DFT results

formula & space group & system & method & remark & result & experiment \\
\hline
epsilon-gallium telluride & - & - & PBE+D3(BJ) & - & calculated density 5.493 g/cc; mean NN distance 2.560 Å; unit-cell parameter a 4.083 Å; cell parameter along the c axis 16.52 Å; mean bond length between the Te site and its 3 nearest neighbours 2.681 Å & GaTe (monoclinic, C2/m): density = 5.44 g/cm³ \\
Ba5Ge3H & I4/mcm & - & PBE & - & calculated density 4.940 g/cc; mean NN distance 2.840 Å; unit-cell parameter a 8.546 Å; cell parameter along the c axis 16.67 Å; average first-shell bond length around the Ba site 3.083 Å & - \\
TlI-type tin monosulfide & - & - & r2SCAN+rVV10 & - & calculated density 5.235 g/cc; mean NN distance 2.575 Å; unit-cell parameter a 4.067 Å; lattice constant b 11.57 Å; cell parameter along the c axis 4.067 Å; minimum distance from Sn to any other atom 2.575 Å & SnS (herzenbergite, Pnma): density = 5.22 g/cm³ \\
Ag$_{6}$STeCl$_{2}$ & C2 & - & PBE & - & calculated density 5.917 g/cc; mean NN distance 2.577 Å; unit-cell parameter a 7.124 Å; lattice constant b 7.009 Å; cell parameter along the c axis 9.868 Å; interaxial angle β in the conventional cell 90.03 degrees & - \\
Hf$_{2}$S$_{2}$SeTe & P3m1 & - & PBE+D3(BJ) & - & calculated density 7.345 g/cc; mean NN distance 2.653 Å; unit-cell parameter a 3.580 Å; cell parameter along the c axis 12.78 Å; mean bond length between the Hf site and its 6 nearest neighbours 2.677 Å & - \\
aluminum gallium phosphide (AlGaP$_{2}$) & P3m1 & - & PBE & - & calculated density 3.157 g/cc; mean NN distance 2.381 Å; unit-cell parameter a 3.884 Å; cell parameter along the c axis 6.389 Å; mean bond length between the Al site and its 4 nearest neighbours 2.381 Å & - \\
niobium phosphide & Fm$\bar{3}$m & - & LDA & - & calculated density 6.610 g/cc; mean NN distance 2.497 Å; unit-cell parameter a 4.993 Å; mean bond length between the P site and its 6 nearest neighbours 2.497 Å & NbP (tetragonal, I41md): density = 6.5 g/cm³ (298 K) \\
tungsten chromium nitride (WCrN) & P4/nmm & - & PBE & - & calculated density 12.80 g/cc; mean NN distance 2.071 Å; unit-cell parameter a 2.973 Å; cell parameter along the c axis 7.335 Å; mean bond length between the W site and its 5 nearest neighbours 2.166 Å & - \\
titanium chromium germanide (TiCr$_{2}$Ge$_{6}$) & C222 & - & PBE & - & calculated density 7.282 g/cc; mean NN distance 2.592 Å; unit-cell parameter a 4.829 Å; lattice constant b 8.318 Å; cell parameter along the c axis 6.672 Å; average first-shell bond length around the Ge site 2.834 Å & - \\
Ca2PbSnO6 & I4/m & - & PBEsol & - & calculated density 6.273 g/cc; mean NN distance 2.140 Å; unit-cell parameter a 5.656 Å; cell parameter along the c axis 8.309 Å; mean bond length between the Sn site and its 6 nearest neighbours 2.050 Å & - \\
Cd2LaSbO6 & R-3 & - & PBEsol & doubtful & calculated density 6.877 g/cc; cell parameter along the c axis 14.48 Å & - \\
Fe3AlH & Pm-3m & -1.6% uniaxial strain along [110] & PBEsol & - & calculated density 6.794 g/cc; mean NN distance 1.955 Å; d$_{min}$(Al–first shell) 2.529 Å; maximum first-shell Al–neighbour separation r$_{max}$ 2.575 Å; strain averaged over the two transverse directions 0.569 % & - \\
chromium aluminum sulfide (Cr$_{4}$AlS$_{8}$) & F$\bar{4}$3m & - & PBEsol & - & calculated density 4.066 g/cc; mean NN distance 2.212 Å; unit-cell parameter a 9.294 Å; mean bond length between the Cr site and its 9 nearest neighbours 2.445 Å & - \\
Zn$_{3}$CS & P3m1 & - & PBEsol & - & calculated density 5.784 g/cc; mean NN distance 2.199 Å; unit-cell parameter a 3.574 Å; cell parameter along the c axis 6.235 Å; mean bond length between the S site and its 3 nearest neighbours 2.384 Å & - \\
Na$_{2}$H$_{2}$OTe & Pm & - & LDA & - & calculated density 3.055 g/cc; mean NN distance 1.635 Å; unit-cell parameter a 4.020 Å; lattice constant b 4.275 Å; cell parameter along the c axis 6.193 Å; interaxial angle β in the conventional cell 101.9 degrees & - \\
GeC$_{2}$O$_{6}$ & C2 & - & PBE & - & calculated density 3.826 g/cc; mean NN distance 1.431 Å; unit-cell parameter a 8.200 Å; lattice constant b 4.128 Å; cell parameter along the c axis 4.942 Å; interaxial angle β in the conventional cell 91.25 degrees & - \\
Hf$_{2}$GeTiO$_{8}$ & P$\bar{4}$2m & - & PBEsol & - & calculated density 8.272 g/cc; mean NN distance 1.883 Å; unit-cell parameter a 5.032 Å; cell parameter along the c axis 4.799 Å; mean bond length between the Ge site and its 8 nearest neighbours 2.179 Å & - \\
LiCu$_{2}$ intermetallic & P6/mmm & - & r²SCAN & - & calculated density 6.014 g/cc; mean NN distance 2.424 Å; unit-cell parameter a 4.185 Å; cell parameter along the c axis 2.440 Å; mean bond length between the Li site and its 12 nearest neighbours 2.662 Å & - \\
Pb$_{2}$ZnSeTe$_{2}$ & P$\bar{3}$m1 & - & PBE & - & calculated density 7.608 g/cc; mean NN distance 3.015 Å; unit-cell parameter a 4.354 Å; cell parameter along the c axis 10.82 Å; mean bond length between the Zn site and its 6 nearest neighbours 2.942 Å & - \\
tin silicide (Sn$_{3}$Si) & P3m1 & - & PBE & - & calculated density 4.965 g/cc; mean NN distance 2.697 Å; unit-cell parameter a 4.476 Å; cell parameter along the c axis 7.407 Å; mean bond length between the Sn site and its 4 nearest neighbours 2.778 Å & - \\
cubic perovskite potassium niobate & - & biaxial ε$_{∥}$ = +1.5%, (001) plane & PBEsol & - & calculated density 4.610 g/cc; mean NN distance 2.168 Å; d$_{min}$(K–first shell) 2.831 Å; maximum first-shell K–neighbour separation r$_{max}$ 2.860 Å; out-of-plane strain normal to (001) -0.525 % & unstrained KNbO3 (cubic perovskite, Pm-3m): density = 4.634 g/cm³ (calculated from crystal structure) \\
TiNi2In & Fm-3m & - & r²SCAN & - & calculated density 8.310 g/cc; mean NN distance 2.629 Å; unit-cell parameter a 6.072 Å; mean bond length between the In site and its 8 nearest neighbours 2.629 Å & a = 6.098 Å (X-ray diffraction) \\
cesium silver aluminum fluoride (Cs$_{2}$AgAlF$_{6}$) & Fm$\bar{3}$m & - & PBEsol & - & calculated density 5.292 g/cc; mean NN distance 2.149 Å; unit-cell parameter a 8.645 Å; mean bond length between the Al site and its 6 nearest neighbours 1.837 Å & a = 8.729 Å (cubic elpasolite, high-pressure form) \\
nickel zinc bismuth arsenide (Ni$_{2}$Zn$_{2}$BiAs) & P4mm & - & PBEsol & - & calculated density 9.624 g/cc; mean NN distance 2.561 Å; unit-cell parameter a 3.574 Å; cell parameter along the c axis 7.185 Å; mean bond length between the Bi site and its 5 nearest neighbours 2.681 Å & - \\
lead zinc oxide (PbZnO$_{2}$) & P4mm & - & rVV10 & - & calculated density 7.625 g/cc; mean NN distance 2.139 Å; unit-cell parameter a 4.045 Å; cell parameter along the c axis 4.054 Å; mean bond length between the Pb site and its 4 nearest neighbours 2.401 Å & - \\
Cs$_{2}$Zn$_{3}$N$_{2}$Te & P6/mmm & - & PBE & - & calculated density 4.082 g/cc; mean NN distance 2.502 Å; unit-cell parameter a 6.407 Å; cell parameter along the c axis 7.065 Å; mean bond length between the Te site and its 6 nearest neighbours 3.699 Å & - \\
NbSiC$_{2}$ & P$\bar{4}$m2 & - & PBE & - & calculated density 4.817 g/cc; mean NN distance 1.976 Å; unit-cell parameter a 3.220 Å; cell parameter along the c axis 4.820 Å; mean bond length between the Nb site and its 4 nearest neighbours 2.090 Å & - \\
CrRh$_{3}$ intermetallic & Pm$\bar{3}$m & - & PBEsol & - & calculated density 11.46 g/cc; mean NN distance 2.644 Å; unit-cell parameter a 3.739 Å; mean bond length between the Cr site and its 12 nearest neighbours 2.644 Å & - \\
zirconium tin hydride (ZrSnH$_{4}$) & R$\bar{3}$m & - & PBE & - & calculated density 6.092 g/cc; mean NN distance 2.095 Å; unit-cell parameter a 3.642 Å; cell parameter along the c axis 15.23 Å; mean bond length between the Sn site and its 8 nearest neighbours 2.344 Å & - \\
Hf$_{2}$GeO$_{6}$ & Immm & - & PBE & - & calculated density 9.194 g/cc; mean NN distance 2.141 Å; unit-cell parameter a 3.539 Å; lattice constant b 5.026 Å; cell parameter along the c axis 10.68 Å; mean bond length between the Ge site and its 8 nearest neighbours 2.131 Å & - \\
lithium gold bromide (Li$_{3}$AuBr$_{4}$) & I4/mmm & - & PBE & - & calculated density 4.925 g/cc; mean NN distance 2.740 Å; unit-cell parameter a 5.470 Å; cell parameter along the c axis 12.11 Å; average first-shell bond length around the Br site 2.794 Å & - \\
SnSSe & P-3m1 & - & PBE+D3(BJ) & - & calculated density 5.527 g/cc; mean NN distance 2.707 Å; unit-cell parameter a 3.726 Å; cell parameter along the c axis 11.48 Å; mean bond length between the Sn site and its 6 nearest neighbours 2.735 Å & a = 3.716 Å (CdI2 type (C6)) \\